Computed values

According to SevenNet-0+D3(BJ) (machine-learned potential), BrHg₃O₄P (P2₁3) has a polycrystalline P-wave velocity of 2.274 km s⁻¹, a transverse acoustic velocity v_T in polycrystalline form of 0.820 km s⁻¹ and a Debye temperature derived from elastic moduli of 108.1 K.
According to PET-MAD-S 1.6 (machine-learned potential), Cu3Au-type InPt₃ has a polycrystalline P-wave velocity of 3.832 km s⁻¹, a transverse acoustic velocity v_T in polycrystalline form of 1.886 km s⁻¹ and a Debye temperature derived from elastic moduli of 249.2 K. Experiment gives it a Debye temperature of 272 K (Cu3Au type, calorimetric, extrapolated to 0 K).
At the r2SCAN meta-GGA level, GeSn (P6₃/mmc) shows a polycrystalline P-wave velocity of 3.626 km s⁻¹, a transverse acoustic velocity v_T in polycrystalline form of 1.777 km s⁻¹ and a Debye temperature derived from elastic moduli of 206.0 K.
According to PET-OMat-S (machine-learned potential), CsCl-type AuCs (Pm3̄m) has a polycrystalline P-wave velocity of 1.700 km s⁻¹, a transverse acoustic velocity v_T in polycrystalline form of 0.991 km s⁻¹ and a Debye temperature derived from elastic moduli of 94.26 K. Experimentally, AuCs (Pm-3m) has a Debye temperature of 72 K (CsCl type, from Moessbauer data, at 1 bar, Au-197 Moessbauer).
At the DFT-LDA level, cubic perovskite MoNaO₃ shows a polycrystalline P-wave velocity of 8.634 km s⁻¹, a transverse acoustic velocity v_T in polycrystalline form of 4.660 km s⁻¹ and a Debye temperature derived from elastic moduli of 690.4 K.
At the SevenNet-l3i5 (machine-learned potential) level, GeO₃Sn (Pm3̄m) shows a polycrystalline P-wave velocity of 6.551 km s⁻¹, a transverse acoustic velocity v_T in polycrystalline form of 3.283 km s⁻¹ and a Debye temperature derived from elastic moduli of 464.8 K.
According to CHGNet 0.3.0 (machine-learned potential), rock-salt CGe (Fm3̄m) has a polycrystalline P-wave velocity of 7.732 km s⁻¹, a transverse acoustic velocity v_T in polycrystalline form of 3.666 km s⁻¹ and a Debye temperature derived from elastic moduli of 564.4 K.
According to DFT (PBE), CZr (Fm3̄m) (on the lattice of TaC) has a polycrystalline P-wave velocity of 9.475 km s⁻¹, a transverse acoustic velocity v_T in polycrystalline form of 5.423 km s⁻¹ and a Debye temperature derived from elastic moduli of 801.0 K. Experimentally, unstrained CZr (NaCl type, Fm-3m) has a Debye temperature of 690 K (from elastic constants).
According to MACE-MPA-0 (machine-learned potential), ZnO (F-43m) has a polycrystalline P-wave velocity of 5.827 km s⁻¹, a transverse acoustic velocity v_T in polycrystalline form of 2.759 km s⁻¹ and a Debye temperature derived from elastic moduli of 399.1 K. As measured, ZnO (P63mc) has a longitudinal speed of sound of 6.33 km/s and a Debye temperature of 419 K (298 K, from elastic constants, sound velocities). As measured, ZnO (wurtzite, P63mc) has a transverse speed of sound of 2.857 km/s (single crystal, 298 K, Hill average from single-crystal constants, ultrasonic pulse).
At the MACE-MPA-0 (machine-learned potential) level, AlGaW₆ (Pm3̄) shows a polycrystalline P-wave velocity of 5.428 km s⁻¹, a transverse acoustic velocity v_T in polycrystalline form of 2.925 km s⁻¹ and a Debye temperature derived from elastic moduli of 389.6 K.
At the PET-OMAD-S (machine-learned potential) level, B2 LiMg (Pm3̄m) shows a polycrystalline P-wave velocity of 5.907 km s⁻¹, a transverse acoustic velocity v_T in polycrystalline form of 3.425 km s⁻¹ and a Debye temperature derived from elastic moduli of 418.3 K.
According to PET-MAD-S 1.6 (machine-learned potential), Zn₃Zr (Pm3̄m) (on the lattice of ZrHg3) has a polycrystalline P-wave velocity of 3.076 km s⁻¹, a transverse acoustic velocity v_T in polycrystalline form of 1.559 km s⁻¹ and a Debye temperature derived from elastic moduli of 186.9 K.
At the DFT (PBE) level, GeSi11 (Cm) shows a polycrystalline P-wave velocity of 8.122 km s⁻¹, a transverse acoustic velocity v_T in polycrystalline form of 4.898 km s⁻¹ and a Debye temperature derived from elastic moduli of 586.6 K.
According to PET-OMat-S (machine-learned potential), L12 Au₃Ni has a polycrystalline P-wave velocity of 3.291 km s⁻¹, a transverse acoustic velocity v_T in polycrystalline form of 1.228 km s⁻¹ and a Debye temperature derived from elastic moduli of 164.1 K.
At the DFT (PBEsol) level, inverse perovskite Ba₃OPb shows a polycrystalline P-wave velocity of 3.393 km s⁻¹, a transverse acoustic velocity v_T in polycrystalline form of 2.024 km s⁻¹ and a Debye temperature derived from elastic moduli of 210.1 K.
According to PBEsol+U, half-Heusler BiNiSc (F4̄3m) has a polycrystalline P-wave velocity of 4.454 km s⁻¹, a transverse acoustic velocity v_T in polycrystalline form of 2.536 km s⁻¹ and a Debye temperature derived from elastic moduli of 314.0 K.
According to revPBE, cuprite Cu₂O (remark: doubtful) has a polycrystalline P-wave velocity of 3.832 km s⁻¹, a transverse acoustic velocity v_T in polycrystalline form of 1.204 km s⁻¹ and a Debye temperature derived from elastic moduli of 171.1 K. Experimentally, it has a longitudinal speed of sound of 4.5 km/s (single crystal) and a Debye temperature of 181 K (from elastic constants).
At the PET-OMat-S (machine-learned potential) level, NTm (Fm3̄m) shows a polycrystalline P-wave velocity of 5.674 km s⁻¹, a transverse acoustic velocity v_T in polycrystalline form of 3.531 km s⁻¹ and a Debye temperature derived from elastic moduli of 481.5 K.
At the MACE-MPA-0+D3(BJ) (machine-learned potential) level, Li₃S₄Sb (P4̄3m) shows a polycrystalline P-wave velocity of 3.064 km s⁻¹, a transverse acoustic velocity v_T in polycrystalline form of 1.886 km s⁻¹ and a Debye temperature derived from elastic moduli of 206.9 K.
At the SevenNet-0 (machine-learned potential) level, Ga₃N₄Ti (Pm3̄m) shows a polycrystalline P-wave velocity of 7.404 km s⁻¹, a transverse acoustic velocity v_T in polycrystalline form of 4.074 km s⁻¹ and a Debye temperature derived from elastic moduli of 631.8 K.
According to PBE+D3(BJ), In₃P₂Sb (P3m1) (remark: doubtful: the k-mesh, or the interpolation on it, may be too coarse) has a polycrystalline P-wave velocity of 3.985 km s⁻¹, a transverse acoustic velocity v_T in polycrystalline form of 1.970 km s⁻¹ and a Debye temperature derived from elastic moduli of 215.8 K.
At the SevenNet-0 (machine-learned potential) level, rock-salt GaN (Fm3̄m) shows a polycrystalline P-wave velocity of 7.266 km s⁻¹, a transverse acoustic velocity v_T in polycrystalline form of 3.720 km s⁻¹ and a Debye temperature derived from elastic moduli of 580.1 K. Measurements on GaN (P63mc) find a longitudinal speed of sound of 7.8 km/s (from the single-crystal elastic constants) and a transverse speed of sound of 4.44 km/s (from the single-crystal elastic constants). Measurements on GaN (wurtzite, P63mc) find a Debye temperature of 600 K.
According to SevenNet-l3i5 (machine-learned potential), Cu (Fm3̄m) has a polycrystalline P-wave velocity of 4.832 km s⁻¹, a transverse acoustic velocity v_T in polycrystalline form of 2.120 km s⁻¹ and a Debye temperature derived from elastic moduli of 313.1 K. In the lab, it shows a longitudinal speed of sound of 4759 m/s, or 4.759 km/s (293 K), a transverse speed of sound of 2260 m/s, or 2.26 km/s (mean value) and a Debye temperature of 315 K (3-layer polytype, calorimetric, Debye curve matched to heat capacity at half of 3R).
At the PET-OMat-S (machine-learned potential) level, rock-salt CrN (Fm3̄m) (remark: not the ground state) shows a polycrystalline P-wave velocity of 7.767 km s⁻¹, a transverse acoustic velocity v_T in polycrystalline form of 4.651 km s⁻¹ and a Debye temperature derived from elastic moduli of 742.2 K.